Calculated properties

PdAg₃Pt₈Ge₄ (Cm, monoclinic); r2SCAN+D3(BJ); volume per atom 15.5 Å³/atom
In₅Ir₂Ba (Immm, orthorhombic); PET-MAD-S 1.6 (machine-learned potential); volume per atom 24.3 Å³/atom
Sn₆Au₂Mn (Immm, orthorhombic); r2SCAN; volume per atom 24.5 Å³/atom
Ca3PbCu4As4F4 (I4mm); r2SCAN; volume per atom 17.0 Å³/atom
ordered Mg₀.₄Cd₀.₆S₀.₂Te₀.₈ (R3m, rhombohedral); PBEsol; volume per atom 31.6 Å³/atom
La₄Ba₃O₉ (R3, rhombohedral); MACE-MPA-0 (machine-learned potential); volume per atom 20.1 Å³/atom
AuPdCs₂O₄ (Amm2, orthorhombic); PBEsol; volume per atom 23.8 Å³/atom
Ti₂Ge (P4/nmm, tetragonal); r2SCAN; volume per atom 16.2 Å³/atom
Sr2Ni4GaGe (P21/m); r2SCAN; volume per atom 19.2 Å³/atom
Pt₂Ta (Cmcm, orthorhombic); PBEsol; volume per atom 15.9 Å³/atom [measured: volume = 15.90 Å³/atom (diffraction)]
MnLiKCl₆ (P312, trigonal); PET-OMat-S (machine-learned potential); volume per atom 27.2 Å³/atom
Cd3Hg9S10Se2 (Pm); Stillinger-Weber (force field); volume per atom 25.5 Å³/atom
Al₄ScLa₃O₁₂ (Im3̄m, cubic); r2SCAN; volume per atom 10.5 Å³/atom
CuSc₂Mg₂ (I4/mmm, tetragonal); PBEsol; volume per atom 20.2 Å³/atom
YPd2Si2 (I4/mmm); r2SCAN+SOC; volume per atom 17.0 Å³/atom
Zr₄Hf₄C₄N (C2/m, monoclinic); PET-MAD-S 1.6 (machine-learned potential); volume per atom 15.4 Å³/atom